Simulation summary

With GGA-PBE, we obtain for ZnSiS3 [R3c] (+2% uniaxial strain along [0001]) an energy relative to the unstrained structure of 2.216 meV atom⁻¹ and a stress along the uniaxial loading direction (positive for tension) of 2.225 GPa.
With r²SCAN, we obtain for Sn2GeSi5 [Cmm2] a mh* (harmonic average over directions) of 0.160 m_e.
With PET-MAD-S 1.6 (machine-learned potential), we obtain for Al₄Ga₃As₇ [R3m, no. 160] a mean atomic volume of 23 A^3/atom.
Calculations on GeSi₂ [Imma, no. 74] (at 6 GPa) with LDA (remark: doubtful: the gap is so narrow that the bands may be inverted) yield a mh* (harmonic average over directions) of 0.191 m_e.
With GGA-PBEsol, we obtain for BaLaBiCl₈ [C2, no. 5] a mh* (harmonic average over directions) of 1.642 m_e.
With MACE-MPA-0 (machine-learned potential), we obtain for TiTaAlC [P-3m1] (P-3m1 order with 17% unlike pairs) an energy relative to the P3̄m1 ordering with 0% unlike pairs of -4.396 meV atom⁻¹.
Calculations on IrNiSi2 [Pmn21] (-1.5% biaxial strain in the (001) plane) with GGA-PBE yield a unit-cell edge length a of 3.424 Å, a cell length b of 5.187 Å, a lattice constant c of 6.010 Å, a crystal density of 9.554 g/cm3, a nearest-neighbor distance averaged over all atoms of 2.360 Å and a shortest Si nearest-neighbour distance of 2.352 Å.
Measurements on unstrained ZnV2O6 (C2) find a volume of 11.07 Å³/atom (diffraction). With r²SCAN, we obtain for brannerite-type ZnV₂O₆ [C2/m, no. 12] (-0.8% biaxial strain in the (001) plane) a mean atomic volume of 11 A^3/atom.
Calculations on orthorhombic ZnSb (-2% uniaxial strain along [100]) with r²SCAN yield a minimum optical phonon frequency ω_min at the Γ point (imaginary modes negative) of 42.11 cm-1.
With MACE-MPA-0 (machine-learned potential), we obtain for Cr₂PAs [Pmn2₁, no. 31] a bulk elastic modulus of 129 GPa.
Calculations on Ti₂MoN₃ [I4/mmm, no. 139] with GGA-PBEsol yield a unit-cell edge length a of 2.993 Å, a lattice constant c of 12.70 Å, a crystal density of 6.825 g/cm3 and a nearest-neighbor distance averaged over all atoms of 2.099 Å.
Calculations on a 2D sheet of Sn₂PtSSe₅ with GGA-PBEsol yield a calculated VBM–CBM gap of 1.0 eV.
Calculations on SnZn₃O₄ [Cm, no. 8] with GGA-PBE yield a conduction-band effective mass of 0.60 m_e.
Calculations on Cd₂STe [P3m1, no. 156] with B3LYP yield a calculated minimum vertical band gap of 1.266 eV.
When WMoS2Se2 (alloy, P63/mmc) is measured, the optical gap is 1.74 eV (nanostructure, UV-Vis absorbance). With PBE+D3(BJ), we obtain for WMoS₂Se₂ [P6̄m2, no. 187] a calculated VBM–CBM gap of 0.6 eV.
As measured, In (I4/mmm) has a volume of 25.49 Å³/atom (diffraction). Calculations on In [I4₁/amd, no. 141] with GGA-PBE (remark: doubtful) yield a mean atomic volume of 29 A^3/atom.
With WC, we obtain for fcc Ag (at 3 GPa) a density of states within about 0.2 eV of the Fermi energy of 0.259 states/eV per atom and a Fermi-surface average of vF of 14.31 10⁵ m/s.
Calculations on Co₆SnGeC₂ [P4/mmm, no. 123] with PW91 yield a net spin moment of 0.2 Bohr magnetons per atom.
With GGA-PBE, we obtain for Zr₂Fe₄SnC [P4/mmm, no. 123] (on the lattice of Ti2Fe4SnC) (remark: doubtful) a density of states within about 0.2 eV of the Fermi energy of 0.295 states/eV per atom.
With PBE0@PBE, we obtain for InGa2N3 [I-4m2] a calculated VBM–CBM gap of 2.4 eV.
When HfO2 (P21/c) is measured, the Debye temperature is 484 K (polycrystal, from elastic constants, from sonic-resonance elastic moduli). With GGA-PBE, we obtain for rutile HfO₂ [P4₂/mnm, no. 136] a C44 of 104.2 GPa, a transverse acoustic velocity vT in polycrystalline form of 3.373 km s⁻¹ and an elastic Debye temperature θD of 480.2 K.
When Sc5Pb3 (P63/mcm) is measured, a = 8.467, c = 6.158 Å (diffraction). With GGA-PBE, we obtain for Sc₅Pb₃ [P6₃/mcm, no. 193] a crystal density of 7.137 g/cm3, a nearest-neighbor distance averaged over all atoms of 2.968 Å, a unit-cell edge length a of 8.567 Å, a lattice constant c of 6.197 Å and an average Pb-site bond length (11 nearest neighbors) of 3.205 Å.
As measured, Mn (I-43m) has a volume of 12.21 Å³/atom (298 K, diffraction). Calculations on Mn [I-43m] with PET-OMat-S (machine-learned potential) yield a mean atomic volume of 11 A^3/atom.
Calculations on Si2N2O [Cmc21] (-1.2% biaxial strain in the (010) plane) with PBE0@PBE yield a calculated minimum vertical band gap of 7.474 eV.
Calculations on SnW₃O₈ [R3̄, no. 148] with PW91 (remark: doubtful: it includes the strain energy of another functional's geometry) yield an enthalpy of formation of -1.8 eV atom⁻¹.
Calculations on Rb₄Mn₃ZnF₁₂ [Im3̄m, no. 229] with PBE+U yield a net spin moment of 0.2 Bohr magnetons per atom.
Calculations on MgSnO₂ [P4mm, no. 99] with PBE0@PBE yield a calculated VBM–CBM gap of 2.9 eV.
Calculations on Ti₂W₂AlC₃ [P3m1, no. 156] (+2% uniaxial strain along [0001], other dimensions held) with revPBE yield a calculated VBM–CBM gap of 0.0 eV.
Calculations on Pd [I4/mmm] with GGA-PBEsol (remark: doubtful: the cell is unstable against strain in DFT) yield a C11 of 178.3 GPa, a C12 of 224.8 GPa, a C13 of 189.5 GPa, a C33 of 238.8 GPa and a C44 of 94.12 GPa.
Calculations on Mn₂Co₅Pt [P4/mmm, no. 123] with GGA-PBEsol yield a crystal density of 11.50 g/cm3, a nearest-neighbor distance averaged over all atoms of 2.421 Å, a unit-cell edge length a of 2.507 Å and an average Pt-site bond length (12 nearest neighbors) of 2.589 Å.
Calculations on SnGeSi₂O₈ [P1, no. 1] (-2.4% biaxial strain in the (001) plane) with PET-OMAD-S (machine-learned potential) yield a mean atomic volume of 15 A^3/atom.
Calculations on In4GaP5 [Cm] (+1.5% biaxial strain in the (010) plane) with LDA yield a first-shell In bond distance (max.) of 2.559 Å and a perpendicular strain ε⊥ along the (010) normal of -0.978 %.